First-principles data

orthorhombic TaW5 in Cmmm, No. 65; r2SCAN meta-GGA; density of states within about 0.2 eV of the Fermi level: 0.333 states/eV per atom; Drude plasma energy (mean over directions): 6.444 eV; resistivity times mean free path, ρλ (mean over directions): 11.00 10⁻¹⁶ Ω m²
cubic YAuAgAl in F-43m, No. 216; WC; lowest optical phonon at the zone centre (negative if imaginary): 83.21 cm⁻¹
tetragonal WPtRh in I4mm, No. 107; DFT (PBEsol) (remark: doubtful); Drude plasma energy (along c): 3.502 eV
hexagonal WVS2Se2 in P-6m2, No. 187; r2SCAN+D3(BJ); lowest optical phonon at the zone centre (negative if imaginary): 24.89 cm⁻¹
CdAl4As4S in R3m, -0.75% biaxial strain in the (0001) plane; r2SCAN meta-GGA; volume: 23.0 Å³ per atom
GaAlTe3 in R3c; r2SCAN meta-GGA; density: 5.802 g/cm³; mean distance to the nearest neighbour: 2.763 Å; lattice constant a: 7.049 Å; lattice constant c: 19.14 Å; mean distance from the Te site to its 4 nearest neighbours: 2.823 Å
Ruddlesden–Popper Sr3Ti2O7 in I4/mmm, No. 139, -1.6% (001) biaxial strain; DFT (PBEsol); volume: 12.4 Å³ per atom [observed: unstrained Sr3Ti2O7 (I4/mmm): volume 12.92 Å³/atom (diffraction)]
orthorhombic HfMoGe in Pnma, No. 62, +1% (010) biaxial strain; rev-vdW-DF2; density of states within about 0.4 eV of the Fermi level: 0.481 states/eV per atom
monoclinic CaY3Pt4Cd2 in C2, No. 5; PET-OMAD-S (machine-learned potential); shear modulus (Hill average): 33.68 GPa; Young's modulus (Hill average): 90.91 GPa; highest zone-centre vibration of the computed cell: 227.6 cm⁻¹; energy of mixing from Ca2Pt2Cd and Y2Pt2Cd in the Immm structure: -0.559 meV/atom; Poisson's ratio (Hill average): 0.350; longitudinal speed of sound in a polycrystal: 3.768 km/s
rhombohedral ordered YTe0.5Se0.5 in R3m, No. 160, uniaxial [11-20] strain of +1.5%, laterally clamped; DFT-LDA (remark: doubtful); mean Fermi velocity: 2.760 10⁵ m/s
Sn2Ge3S2Te3 in Cm, +1% uniaxial strain along [100]; r2SCAN meta-GGA (remark: without LO-TO splitting); highest zone-center phonon frequency: 255 cm⁻¹
hexagonal YZrB4 in P6/mmm, No. 191; HSE06 hybrid DFT; elastic constant C33: 418.3 GPa; elastic constant C44: 219.5 GPa; Poisson's ratio (Hill average): 0.115; longitudinal speed of sound in a polycrystal: 9.392 km/s; transverse speed of sound in a polycrystal: 6.195 km/s; elastic Debye temperature: 907.5 K